Computed values

MgGeP2 in I-42d / r2SCAN / ρ 2.99 g/cc / decomposition energy (negative if stable) 4 meV per atom / E_coh 3.49 eV/atom; vs experiment: MgGeP2 (sphalerite, F-43m): density = 2.92 g/cm³ (298 K, X-ray)
CaCuMn2Tc4O12 in Immm / r2SCAN+U / E_f -1.90 eV/atom
Cd3IrO6 in Ia-3 / r2SCAN / E_f -1.00 eV/atom
Ba3Ni3As4 in Imm2 / r2SCAN / atomic volume 23.7 Å³ per atom
Zn2(CO3)S in P2_1/c / r2SCAN+rVV10 / ρ 3.94 g/cc / decomposition energy (negative if stable) 68 meV per atom / E_coh 4.61 eV/atom
SbAs in P2/m / r2SCAN+rVV10 / atomic volume 26.8 Å³ per atom; vs experiment: SbAs (R-3m): volume = 25.35 Å³/atom (diffraction)
FeSc3O6 in P-1 / r2SCAN+U / E_f -3.36 eV/atom
In3C2F in P-1 / r2SCAN / atomic volume 19.3 Å³ per atom